- ordered PbSi1.5Ge0.5C2 in R3m, rhombohedral, pressurized to 6 GPa: HSEsol density of states within about 0.2 eV of the Fermi level 0.085 states/eV per atom
- In2Te in C2/m, monoclinic, -1.5% (001) biaxial strain: SOGGA density of states within about 0.2 eV of the Fermi level 0.353 states/eV per atom, energy relative to the unstrained cell 0.195 meV/atom, mean in-plane stress, positive in tension -0.309 GPa
- ZrPtGa in P63/mmc, hexagonal: r²SCAN+rVV10 density of states within about 0.2 eV of the Fermi level 0.549 states/eV per atom
- NiSe2 in P-3m1, trigonal, +1.2% (0001) biaxial strain: rVV10 density of states within about 0.2 eV of the Fermi level 0.506 states/eV per atom, mean Fermi velocity 4.720 10⁵ m/s, energy relative to the unstrained cell 2.717 meV/atom, mean in-plane stress, positive in tension 1.840 GPa
- CuAuO2 in R-3m, rhombohedral: rev-vdW-DF2 density of states within about 0.2 eV of the Fermi level 0.492 states/eV per atom, mean Fermi velocity 3.258 10⁵ m/s
- TiZnSi in Cmcm, orthorhombic: r²SCAN+SOC density of states within about 0.2 eV of the Fermi level 0.584 states/eV per atom
- TiPtS3Se in P3m1: DFT (LDA) density of states within about 0.2 eV of the Fermi level 0.808 states/eV per atom, largest spin moment on one atom 0.000 μB
- AuAg4 in Immm, orthorhombic: DFT-HSE06 density of states within about 0.2 eV of the Fermi level 0.212 states/eV per atom
- TiIr2Ga in I4/mmm, tetragonal: r²SCAN+SOC density of states within about 0.2 eV of the Fermi level 0.253 states/eV per atom, mean Fermi velocity 7.306 10⁵ m/s
- MnPt2 in Immm, orthorhombic: DFT (LDA) (remark: not the ground state) density of states within about 0.2 eV of the Fermi level 1.238 states/eV per atom, mean Fermi velocity 3.281 10⁵ m/s, spin polarisation near the Fermi level 45.15 %, largest spin moment on one atom 3.250 μB
- Zr2CSb in P63/mmc: WC density of states within about 0.2 eV of the Fermi level 0.523 states/eV per atom
- BaRu2GeAs in I4mm: DFT-PBEsol density of states within about 0.2 eV of the Fermi level 0.441 states/eV per atom, shear modulus (Hill average) 51.85 GPa, Young's modulus (Hill average) 127.4 GPa, elastic constant C11 178.6 GPa, elastic constant C12 77.15 GPa, elastic constant C13 49.00 GPa
- NbMoS3Se in P3m1, -0.75% uniaxial strain along [11-20]: HSE06+D3(BJ) density of states within about 0.2 eV of the Fermi level 0.353 states/eV per atom, energy relative to the unstrained cell 0.636 meV/atom, uniaxial stress, positive in tension -1.608 GPa
- Y2NiZnC in P4/mmm, tetragonal: DFT-PBEsol density of states within about 0.2 eV of the Fermi level 0.811 states/eV per atom, shear modulus (Hill average) 50.51 GPa, Young's modulus (Hill average) 130.8 GPa, elastic constant C11 199.2 GPa, elastic constant C12 33.56 GPa, elastic constant C13 61.18 GPa
- CoNiGeSi3 in R3m, rhombohedral: DFT-PBEsol density of states within about 0.2 eV of the Fermi level 0.202 states/eV per atom, shear modulus (Hill average) 66.07 GPa, Young's modulus (Hill average) 174.2 GPa, elastic constant C11 262.5 GPa, elastic constant C12 116.2 GPa, elastic constant C13 105.7 GPa
- TlCoF6 in R-3, rhombohedral: PBEsol+U density of states within about 0.2 eV of the Fermi level 0.537 states/eV per atom, spin polarisation near the Fermi level -100 %, largest spin moment on one atom 3.218 μB
- LaYBi2 in R-3m, rhombohedral, -1% (10-10) biaxial strain: r²SCAN+SOC density of states within about 0.2 eV of the Fermi level 0.153 states/eV per atom, mean Fermi velocity 6.175 10⁵ m/s, energy relative to the unstrained cell 2.020 meV/atom, mean in-plane stress, positive in tension -0.960 GPa
- IrCoSi2 in Pmn21, orthorhombic, in the IrPdSi2 lattice: optB88-vdW density of states within about 0.2 eV of the Fermi level 0.764 states/eV per atom
- ThCr2Si2-type LaCo2P2, pressurized to 6 GPa: DFT-r2SCAN density of states within about 0.2 eV of the Fermi level 0.565 states/eV per atom, spin polarisation near the Fermi level 23.30 %, largest spin moment on one atom 0.681 μB; vs measured: LaCo2P2 (I4/mmm) at ambient pressure: ordered moment = 0.46 μB (single crystal, for Co, 2 K, spontaneous magnetisation per Co)
- HfAgGa in P-6m2, hexagonal: mBEEF density of states within about 0.2 eV of the Fermi level 0.520 states/eV per atom, mean Fermi velocity 4.794 10⁵ m/s
- FeZnSn2O6 in R3, rhombohedral: AM05 density of states within about 0.2 eV of the Fermi level 0.553 states/eV per atom, spin polarisation near the Fermi level -96.12 %, largest spin moment on one atom 3.635 μB
- MoPt4 in I4/m, tetragonal, -0.5% (001) biaxial strain: mBEEF density of states within about 0.2 eV of the Fermi level 0.874 states/eV per atom, energy relative to the unstrained cell 1.053 meV/atom, mean in-plane stress, positive in tension -2.142 GPa
- LiAs3 in C2/m: DFT (LDA) density of states within about 0.2 eV of the Fermi level 0.354 states/eV per atom, mean Fermi velocity 7.033 10⁵ m/s
- CaIrSn in P4/nmm, tetragonal, biaxially strained by +3% in the (001) plane, cell otherwise fixed: optB86b-vdW density of states within about 0.2 eV of the Fermi level 0.636 states/eV per atom